Simulation summary

Compound & Space group & Case & lab value & Theory & Remark & Result \\
\hline
cubic spinel CdCr$_{2}$O$_{4}$ & - & FM & - & DFT (PBEsol) & - & enthalpy of formation -1.77 eV per atom \\
InGaAl2N4 & P3m1 & +2% biaxial strain in the (0001) plane & - & HSEsol & - & calculated energy band gap 2.31 eV \\
monoclinic Ta$_{2}$NbCN$_{2}$ & Pm, No. 6 & using the Ta$_{2}$VCN$_{2}$ cell parameters & - & r2SCAN meta-GGA & - & calculated energy band gap 0.00 eV \\
rhombohedral LuYAl2O6 & R32 & - & - & HSE06@PBE & - & calculated lowest direct bandgap 7.300 eV \\
tetragonal HfO$_{2}$ & - & - & - & vdW-DF-cx & - & lowest Γ-point phonon frequency excluding acoustic modes (imaginary reported as negative) 86.46 cm^-1 \\
tetragonal Hf$_{2}$Au & I4/mmm, No. 139 & - & - & SevenNet-l3i5 (machine-learned potential) & without LO-TO splitting & top zone-centre optical mode 147 cm^-1 \\
cubic Cu$_{2}$Se & Pn$\bar{3}$m, No. 224 & pressure: 4.5 GPa & Cu2Se (α, Fm-3m) at ambient pressure: band gap 1.25 eV & DFT (PBE) & - & calculated lowest direct bandgap 1.754 eV \\
TaTiSi2 & Pmmm & - & - & PET-OMat-S (machine-learned potential) & - & lowest Γ-point phonon frequency excluding acoustic modes (imaginary reported as negative) -58.51 cm^-1 \\
cubic GaBi & Pm$\bar{3}$m, No. 221 & - & - & DFT (PBE) & - & average volume per atom 26.0 Å^3/atom \\
In2AlAs3 & Pm & -2.4% uniaxial strain along [100] & - & r2SCAN meta-GGA & - & distance from indium to the furthest atom in its first coordination sphere 2.646 Å; ⟨ε$_{⊥}$⟩ 0.655 % \\
SnPd4Te5Se5 & P3m1 & -1.5% uniaxial strain along [1-100] & - & rev-vdW-DF2 & - & DOS within ~0.4 eV of E$_{F}$ 0.498 states/eV per atom; strain energy E$_{s}$ 1.055 meV atom⁻¹; uniaxial stress (+ tensile, − compressive) -0.835 GPa \\
tetragonal CsRbSnBr$_{2}$Cl$_{4}$ & I$\bar{4}$m2, No. 119 & applied [100]–[001] shear of +3% & - & DFT (PBE) & - & nearest-neighbor distance averaged over all atoms 2.801 Å; minimum first-shell coordination distance d$_{min}$ of Cl 2.485 Å; distance from chlorine to the furthest atom in its first coordination sphere 2.485 Å \\
1T-TiTe$_{2}$ & - & - & - & DFT-LDA & - & lowest Γ-point phonon frequency excluding acoustic modes (imaginary reported as negative) 103.4 cm^-1 \\
hexagonal WMoSe$_{4}$ & P$\bar{6}$m2, No. 187 & uniaxial [0001] strain of -2.25%, laterally clamped & Mo0.5W0.5Se2 (monolayer, P63/mmc): optical gap 1.57 eV (monolayer, 300 K, photoluminescence) & TASK & - & calculated energy band gap 0.95 eV \\
tetragonal Gd$_{2}$CuO$_{4}$ & I4/mmm, No. 139 & -1.5% isotropic strain within the (001) plane & unstrained Gd2CuO4 (I4/mmm): volume 12.85 Å³/atom (diffraction) & MACE-MPA-0 (machine-learned potential) & - & average volume per atom 12.8 Å^3/atom \\
LaAgO3 & Pm-3m & at 10 GPa & - & r2SCAN meta-GGA & - & calculated energy band gap 0.00 eV \\